Simulation summary

At the r2SCAN level, the (010) Ta₂O₅ surface (space group No. 65) (film 13.1 angstroms in thickness) shows a CBM depth below vacuum of 4.5 eV. Experiment gives Ta2O5 (phase not stated) an electron affinity of 3.3 eV.
According to HSE06@PBE, a 2D sheet of MoWTe₄ (space group No. 12) (layer count 2) (remark: doubtful: the step to a band edge, which was taken from another method's bands, may not hold here) has a CBM depth below vacuum of 3.4 eV.
According to HSE06@PBE, the (110) zinc-blende GaP surface (space group No. 216) (film 3.9 angstroms in thickness) has a CBM depth below vacuum of 3.4 eV. Experimentally, it has an electron affinity of 3.74 eV ((110) face, photoemission ionisation energy less the band gap).
At the HSE06@PBE level, the (101̄0) wurtzite AlN surface (space group No. 186) (film 8.1 angstroms in thickness) shows a CBM depth below vacuum of 2.7 eV. Experiment gives AlN (wurtzite, P63mc) an electron affinity of 1.9 eV (298 K).
At the PBE0@PBE level, the (100) surface of Al4N3F3 (space group C2) (8.1 Å film) shows a CBM depth below vacuum of 2.6 eV.
At the PBE level, the (100) Al₃In₂P₅ surface (space group No. 44) (film 6.0 angstroms in thickness) shows a CBM depth below vacuum of 4.9 eV.
According to PBEsol, the (112̄0) AlGaN₂ surface (space group No. 156) (film 7.9 angstroms in thickness) has a CBM depth below vacuum of 3.6 eV.
According to r2SCAN+D3(BJ)-ATM, the (101̄1) C surface (space group No. 148) (10.3 Å slab, dangling bonds saturated with H) has a CBM depth below vacuum of 0.7 eV.
According to HSE06@PBE, a 2D sheet of PtSnS₄ has a CBM depth below vacuum of 4.5 eV.
At the r2SCAN+D3(BJ) level, the (112̄0) HgMgSe₂ surface (space group No. 160) (film 6.4 angstroms in thickness) shows a CBM depth below vacuum of 4.1 eV.
According to PBE, the (112̄0) Mg₂SSe surface (space group No. 156) (film 6.2 angstroms in thickness) has a CBM depth below vacuum of 3.1 eV.
According to LDA, the (100) B₃N₂P surface (space group No. 44) (film 4.1 angstroms in thickness) has a CBM depth below vacuum of 6.0 eV.
According to r2SCAN+rVV10, the (110) Cs₂SiF₆ surface (space group No. 225) (film 9.4 angstroms in thickness) has a CBM depth below vacuum of 0.9 eV.
At the PBEsol level, the (10-10) surface of Sc2GaN3 (space group P-3m1) (8.1 Å film) shows a CBM depth below vacuum of 3.5 eV.
According to RPBE, the (110) AuRb surface (space group No. 221) (film 11.9 angstroms in thickness) has a CBM depth below vacuum of 2.4 eV.
According to PBE0@PBE, a sheet of GaS (space group R-3m) (1 layer) has a CBM depth below vacuum of 3.1 eV.
At the HSE06 level, the (112̄0) Al₄P₃As surface (space group No. 160) (film 5.9 angstroms in thickness) shows a CBM depth below vacuum of 4.9 eV.
At the LDA level, a sheet of Sn2BiNbO6 (space group R3) (1 layer) shows a CBM depth below vacuum of 2.9 eV.
At the PBEsol level, the (11-20) surface of InGaNAs (space group P3m1) (7.2 Å film) shows a CBM depth below vacuum of 4.4 eV.
At the LDA level, the (0001) alpha-quartz SiO₂ surface (space group No. 154) (film 10.9 angstroms in thickness) shows a CBM depth below vacuum of 4.4 eV. As measured, SiO2 (amorphous) has an electron affinity of 0.9 eV (298 K).
According to PBE, a sheet of PbSnO2 has a CBM depth below vacuum of 2.2 eV.
According to HSE06@PBE, the (001) alpha-cristobalite GeO₂ surface (space group No. 92) (film 9.1 angstroms in thickness) has a CBM depth below vacuum of 5.7 eV.
At the PBEsol level, a 2D sheet of Sb₄SSe₂Te₃ (remark: doubtful) shows a CBM depth below vacuum of 4.2 eV.
At the LDA level, a sheet of ScSbSe2Te (space group R3m) (1 layer) (remark: doubtful) shows a CBM depth below vacuum of 4.1 eV.